First-principles data

| Compound | Symmetry | System | Functional | Remark | Result | expt. |
|---|---|---|---|---|---|---|
| Cd₇S₅Se₂ | R3m | ε_biax = -4.5% in the (0001) plane | MACE-MPA-0 (machine-learned potential) | - | cell volume per atom 25.9 Å³ per atom | - |
| AgInCl₄ | R3̄m | - | PBE+D3(BJ) | - | CBM effective mass 0.41 m₀ | - |
| Ni₆BAs₂ | P6̄2m | at the lattice parameters of Ni₆BSi₂ | RPBE | - | density of states N(E) averaged over approximately EF ± 0.2 eV 0.189 states/eV per atom | - |
| ordered GaP₀.₂₅As₀.₅Sb₀.₂₅ | Pm | - | GGA-PBEsol | - | Hill shear modulus 39.51 GPa; VRH-averaged elastic modulus E 98.95 GPa; Poisson's ratio νH in the Hill approximation 0.252; Vickers hardness predicted by an empirical model 5.966 GPa; longitudinal sound speed in the polycrystalline material 4.811 km s⁻¹; isotropic aggregate VS 2.770 km s⁻¹ | - |
| Co3Sn2S2 | R-3m | -1% biaxial strain in the (11-20) plane | LDA | - | cell volume per atom 14.5 Å³ per atom | unstrained Co3Sn2S2 (R-3m): volume = 15.54 Å³/atom (diffraction) |
| Ca3MnO4 | C2/m | +0.5% biaxial strain in the (010) plane | GGA-PBEsol | - | lattice constant a 10.98 Å; unit-cell parameter b 3.309 Å; cell length c 5.771 Å; D_calc 3.844 g cm⁻³; average nearest-neighbor distance ⟨dNN⟩ 2.313 Å; minimum first-shell distance around O 2.282 Å | - |
| BiSbTe3 | - | sheet, -3% biaxial strain in its plane | PBE+D3(BJ) | - | computed band gap 0.97 eV | - |
| In₂Sn₂O₇ | Fd3̄m | at 6 gigapascals | PET-OMAD-S (machine-learned potential) | - | cell volume per atom 11.9 Å³ per atom | - |
| bcc iridium | - | - | GGA-PBEsol | - | ⟨vF⟩ 3.865 10⁵ m/s; spin polarisation in the vicinity of the Fermi level -13.33 %; highest spin magnetic moment among all atomic sites 0.467 Bohr magnetons; energy relative to fcc 666.9 meV/atom | - |
| Cu₃Ni₃In₂Sb₂ | Pmm2 | - | PET-OMat-S (machine-learned potential) | - | bulk elastic modulus 101 GPa | - |
| TaNbS₅ | Pmn2₁ | - | MACE-MPA-0+D3(BJ) (machine-learned potential) | doubtful: it relaxed to a cell whose proportions differ from the given one's by over 8% | enthalpy of formation -0.67 eV atom⁻¹ | - |
| YbNi₂SiGe | I4mm | +6.75% [100]/[001] shear strain | r²SCAN | - | density of states N(E) averaged over approximately EF ± 0.2 eV 0.572 states/eV per atom | - |
| Na2Bi2S3Te | Cm | +1.6% uniaxial strain along [100], other dimensions held | PBEsol+D3 | - | hole effective mass (harmonic mean over directions) 0.721 m₀ | - |
| sc arsenic | - | - | GGA-PBE | - | ⟨vF⟩ 16.48 10⁵ m/s | - |
| rock-salt hafnium(III) nitride | - | at 8 gigapascals | CHGNet 0.3.0 (machine-learned potential) | without LO-TO splitting | highest-frequency Γ mode without LO–TO splitting 262 cm-1 | - |
| rock-salt erbium monosulfide | - | ε_[001] = -1.2%, uniaxial | GGA-PBE | not the ground state | cell volume per atom 21.4 Å³ per atom | unstrained ErS (Fm-3m): volume = 20.15 Å³/atom (diffraction) |
| ordered Si₁.₅Sn₀.₅C | P3m1 | at 4 gigapascals | rev-vdW-DF2 | - | cell volume per atom 14.1 Å³ per atom | - |
| ZnN₄H₈Br₂ | C2/m | ε_biax = +1% in the (001) plane | LDA | - | CBM effective mass 0.56 m₀ | - |
| TiVO₄ | Cmmm | ε_[001] = -2%, uniaxial | GGA-PBE | - | net magnetization 0.17 Bohr magnetons per atom | - |
| brownmillerite Sr2In2O5 | Ima2 | +1.6% uniaxial strain along [100] | GGA-PBEsol | - | elastic strain energy 1.131 meV/atom; uniaxial stress σ (positive in tension) 1.631 GPa | - |
| Sr₃ZrTiRuO₉ | P3m1 | ε_[0001] = -2.4%, uniaxial | MACE-MPA-0 (machine-learned potential) | - | elastic strain energy 4.022 meV/atom; uniaxial stress σ (positive in tension) -4.113 GPa | - |
| CaTi₂O₄ | Cmcm | ε_[010] = +1.6%, uniaxial | GFN1-xTB (tight binding) | - | computed band gap 0.00 eV | - |
| LiAg₃H₄F₈ | R3̄m | at 1.5 gigapascals | PBE0@PBE | - | computed band gap 4.67 eV | - |
| yttrium sesquioxide (Y₂O₃) | P2₁/m | ε_biax = -0.75% in the (010) plane | LDA | - | hole effective mass (harmonic mean over directions) 1.147 m₀; elastic strain energy 1.715 meV/atom; average of the two in-plane principal stresses (tension taken as positive) -2.836 GPa | - |